First-principles data

Task: estimate the DFT (r2SCAN) result for Ba2Ti6O11N2 in Cm, No. 8 (remark: signs depend on the cell's orientation).
Answer: piezoelectric coefficient e11 0.10 C m⁻², piezoelectric coefficient e12 0.08 C m⁻², piezoelectric coefficient e13 -0.18 C m⁻², piezoelectric coefficient e15 0.18 C m⁻², piezoelectric coefficient e24 0.63 C m⁻² and piezoelectric coefficient e26 0.05 C m⁻²

Task: estimate the HSE06+SOC result for free carriers (electrons) in BeP2 in C2/c, No. 15.
Answer: peak thermoelectric power factor per relaxation time at room temperature 14 ×10¹⁰ W/(m K² s), peak thermoelectric power factor per relaxation time at 600 K 39 ×10¹⁰ W/(m K² s) and peak thermoelectric power factor per relaxation time at 900 K 66 ×10¹⁰ W/(m K² s)

Q: What does HSE06+SOC give for free carriers (electrons) in MgB2C2 in Pnnm, No. 58?
A: The Seebeck coefficient at room temperature and a carrier concentration of 1e+18 cm⁻³ is -564 uV/K, the Seebeck coefficient at room temperature and a carrier concentration of 1e+19 cm⁻³ is -368 uV/K, the Seebeck coefficient at room temperature and a carrier concentration of 1e+20 cm⁻³ is -184 uV/K and the Seebeck coefficient at room temperature and a carrier concentration of 1e+21 cm⁻³ is -70 uV/K.

Q: What does r²SCAN and r²SCAN+rVV10 give for Zn3BeTe4 in P-43m, No. 215 (remark: signs depend on the cell's orientation)?
A: The electronic contribution to the Pockels coefficient r41 is -2.43 pm/V.

Task: estimate the r²SCAN+U result for MgMn2WO6 in P2_1/c, No. 14 (calculated at 300 K).
Answer: lattice component of thermal conductivity (κ_l) 2.4 W m⁻¹ K⁻¹, lattice thermal conductivity without isotope scattering 2.4 W m⁻¹ K⁻¹, κ_L at 100 nm grain size 2.0 W m⁻¹ K⁻¹, thermal diffusivity α (lattice only) 0.79 mm²/s, volumetric specific heat at constant volume 3.01 MJ/(m³ K) and heat-capacity-weighted mean anharmonic linewidth relative to frequency (%) 4.1

Task: estimate the r²SCAN+SOC result for Cu2Ga2TeS3 in C2, No. 5 (remark: The undoped crystal's own electrons and holes change the coefficient by 10 μV/K or more up to 10¹⁸ per cm³ at 900 K, and the second set's often at heavier doping and lower temperature too. Those values hang on the gap, and on giving electrons and holes the same relaxation time. r2SCAN usually makes a gap too narrow. HSE06 gives these bands a gap of 1.74 eV).
Answer: intrinsic conductivity per unit relaxation time (σ/τ) along the best-conducting principal axis at T = 600 K 0.00036 ×10¹⁸ per Ω m s, intrinsic conductivity per unit relaxation time (σ/τ) along the best-conducting principal axis at T = 900 K 0.016 ×10¹⁸ per Ω m s, electrical conductivity divided by relaxation time (undoped, second-best conducting axis, 600 K) 0.00033 ×10¹⁸ per Ω m s, electrical conductivity divided by relaxation time (undoped, second-best conducting axis, 900 K) 0.016 ×10¹⁸ per Ω m s, σ/τ (no doping, third principal direction, T = 600 K) 0.00030 ×10¹⁸ per Ω m s and σ/τ (no doping, third principal direction, T = 900 K) 0.014 ×10¹⁸ per Ω m s

Q: What does DFT (r2SCAN) give for AgPt2Se3 in P-3m1 (at 300 K)?
A: The wavenumber below which modes carry 50% of the heat in a polycrystal with 100 nm grains is 42 1/cm and the wavenumber below which modes carry 90% of the heat in a polycrystal with 100 nm grains is 155 1/cm.

Q: What does DFT (r2SCAN) give for orthorhombic ZnSnN2 in Pna2_1, No. 33?
A: The highest polar LO phonon frequency is 694 1/cm.

Task: estimate the HSE06+SOC result for electrons in BaCaAs2 in P-6m2.
Answer: Seebeck coefficient at 900 K and a carrier concentration of 1e+18 cm⁻³ -236 uV/K, Seebeck coefficient at 900 K and a carrier concentration of 1e+19 cm⁻³ -296 uV/K and Seebeck coefficient at 900 K and a carrier concentration of 1e+20 cm⁻³ -154 uV/K

Task: estimate the r²SCAN and r²SCAN+rVV10 result for AgIn5Te8 in P-42m, No. 111.
Answer: n (E ⊥ c) 3.053 and index of refraction for c-polarized light 3.066

Q: What does DFT (r2SCAN) give for chalcopyrite CdGeP2?
A: The dimensionless Fröhlich coupling strength for electrons is 0.103, the conduction-band polaron binding energy is 4.0 meV, the e⁻ polaron eff. mass is 0.11 m_0, the Fröhlich α (holes) is 0.167, the hole polaron binding energy is 6.5 meV and the effective longitudinal optical phonon frequency is 39 meV.

Q: What does DFT (r2SCAN) give for N-phase NaNbO3?
A: The wavenumber ν̃ of the most intense IR line is 557 1/cm, the integrated molar absorption coefficient of the strongest IR band is 2756 km/mol, the total intensity of the IR-active modes is 8625 km/mol and the highest polar LO phonon frequency is 858 1/cm.

Task: estimate the DFT (r2SCAN) result for Sr3Sc2O5Te in P4/mmm (remark: has imaginary modes; without LO-TO splitting).
Answer: top zone-centre optical mode 749 1/cm

Task: estimate the DFT (r2SCAN) result for PrZn5 in P6/mmm, No. 191.
Answer: phonon energy at which the cumulative resistivity at 77 K reaches 50% of its total 10 meV

Task: estimate the r²SCAN+rVV10 result for CuAlBr4 in P-42c, No. 112.
Answer: average volume per atom 27.8 A^3/atom
Measurements on CuAlBr4 (P-42c) find a volume of 29.04 Å³/atom (293 K, diffraction).

Task: estimate the r²SCAN+SOC result for free carriers (electrons) in Zr2Pd2InSb in I-42d, No. 122 (remark: The undoped crystal's own electrons and holes change the coefficient by 10 μV/K or more up to 10¹⁸ per cm³ at 600 K and up to 10¹⁹ at 900 K, and the second set's often at heavier doping and lower temperature too. Those values hang on the gap, and on giving electrons and holes the same relaxation time. HSE06 gives these bands a gap of 0.63 eV).
Answer: Seebeck coefficient at 900 K and a carrier concentration of 1e+18 cm⁻³ -171 uV/K, Seebeck coefficient at 900 K and a carrier concentration of 1e+19 cm⁻³ -261 uV/K, Seebeck coefficient at 900 K and a carrier concentration of 1e+20 cm⁻³ -293 uV/K and Seebeck coefficient at 900 K and a carrier concentration of 1e+21 cm⁻³ -124 uV/K

Task: estimate the HSE06+SOC result for Mg2Cd3TeS4 in I-4m2, No. 119.
Answer: intrinsic a-axis conductivity per unit relaxation time (σ_a/τ) at T = 900 K 0.00023 ×10¹⁸ per Ω m s and intrinsic electrical conductivity in the c direction divided by the relaxation time at 900 K 0.00016 ×10¹⁸ per Ω m s

Task: estimate the DFT (r2SCAN) result for SrY2Si3O10 in P-1, No. 2.
Answer: static k value 9.8

Task: estimate the DFT (r2SCAN) result for ScNiSi in Pnma, No. 62.
Answer: Sc RMS displacement per axis at 298 K 0.072 Å, Ni RMS displacement per axis at 298 K 0.078 Å and Si RMS displacement per axis at 298 K 0.072 Å

Q: What does r²SCAN+U give for Mg2CrV3O8 in R-3 (at 600 K)?
A: The phonon frequency below which 50% of the heat is carried is 93 1/cm and the phonon frequency below which 90% of the heat is carried is 217 1/cm.

Q: What does DFT (r2SCAN) give for Ni2Si in Pnma (at 300 K)?
A: The median free path ℓ of the phonons that carry heat is 12 nm, the thermal-conductivity-weighted median phonon group velocity is 2.8 km s⁻¹ and the τ_median of heat-conducting phonons is 3.8 ps.

Q: What does DFT (r2SCAN) give for NaGaH4 in Cmcm, No. 63?
A: The Na RMS displacement per axis at 298 K is 0.186 Å, the Ga RMS displacement per axis at 298 K is 0.157 Å and the H RMS displacement per axis at 298 K is 0.250 Å.

Task: estimate the r²SCAN+rVV10 result for paraguanajuatite (Bi2Se3) (calculated at 300 K).
Answer: phonon frequency below which 50% of the heat is carried 27 1/cm and phonon frequency below which 90% of the heat is carried 98 1/cm

Task: estimate the r²SCAN+SOC result for Ba3Al3P5 in R-3c, No. 167.
Answer: intrinsic a-axis conductivity per unit relaxation time (σ_a/τ) at T = 900 K 0.00013 ×10¹⁸ per Ω m s and intrinsic electrical conductivity in the c direction divided by the relaxation time at 900 K 0.00012 ×10¹⁸ per Ω m s

Q: What does DFT (r2SCAN) give for YMgCuP2 in P3m1, No. 156?
A: The averaged Y self-IFC is 125 N/m, the averaged Mg self-IFC is 113 N/m, the averaged Cu self-IFC is 51 N/m and the averaged P self-IFC is 145 N/m.

Q: What does DFT (r2SCAN) give for SrSnSi3O9 in P-6c2, No. 188?
A: The highest thickness-shear piezoelectric coupling K² is 0.3 %, the highest transverse thin-film piezoelectric coefficient e_31,f is 0.15 C m⁻² and the max. energy harvesting FoM is 0.37 GPa.

Task: estimate the DFT (r2SCAN) result for Sr2Mg3Pd2 in C2/m, No. 12.
Answer: plasma energy ħω_p 4.2 eV, ⟨v_F²⟩^(1/2) 0.57 ×10⁶ m/s, logarithmic average phonon frequency ω_log 12 meV, root-mean-square phonon energy ħω_2 weighted by electron–phonon coupling 17 meV, EPC constant λ × second moment of the phonon energy ⟨ω²⟩ 73 meV² and λ-weighted median phonon energy 11 meV

Task: estimate the r²SCAN and r²SCAN+rVV10 result for TeSe4 in Cc, No. 9.
Answer: high-frequency dielectric constant 10.9, ionic permittivity 5.65, optical index n 3.29, birefringence magnitude 1.087, optical reflectivity at photon energies below E_g 0.286 and electronic part of the polarisability (α_el) 29.4 Å³ per formula unit

Task: estimate the r²SCAN+rVV10 result for RbDyZnTe3 in Cmcm, No. 63.
Answer: vibrational contribution to the free energy at 50 K 17 meV/atom, vibrational contribution to the free energy at 100 K 8 meV/atom, vibrational contribution to the free energy at 200 K -23 meV/atom, vibrational contribution to the free energy at 298 K -66 meV/atom, vibrational contribution to the free energy at 600 K -242 meV/atom and vibrational contribution to the free energy at 1000 K -535 meV/atom

Q: What does DFT (r2SCAN) give for Sr2ScTaO6 in P21/c (at 600 K)?
A: The phonon frequency below which 50% of the heat is carried is 66 1/cm and the phonon frequency below which 90% of the heat is carried is 316 1/cm.

Task: estimate the r²SCAN+SOC result for half-Heusler TaFeSb in F-43m (remark: The undoped crystal's own electrons and holes change the coefficient by 10 μV/K or more up to 10¹⁸ per cm³ at 900 K, and the second set's often at heavier doping and lower temperature too. Those values hang on the gap, and on giving electrons and holes the same relaxation time. HSE06 gives these bands a gap of 1.57 eV).
Answer: ratio of electrical conductivity to relaxation time at 600 K without doping 0.00058 ×10¹⁸ per Ω m s and ratio of electrical conductivity to relaxation time at 900 K without doping 0.030 ×10¹⁸ per Ω m s

Task: estimate the HSE06+SOC result for free carriers (electrons) in Ba2Ca2Sb2O in I4/mmm, No. 139.
Answer: Seebeck coefficient at 900 K and a carrier concentration of 1e+18 cm⁻³ -406 uV/K, Seebeck coefficient at 900 K and a carrier concentration of 1e+19 cm⁻³ -282 uV/K and Seebeck coefficient at 900 K and a carrier concentration of 1e+20 cm⁻³ -119 uV/K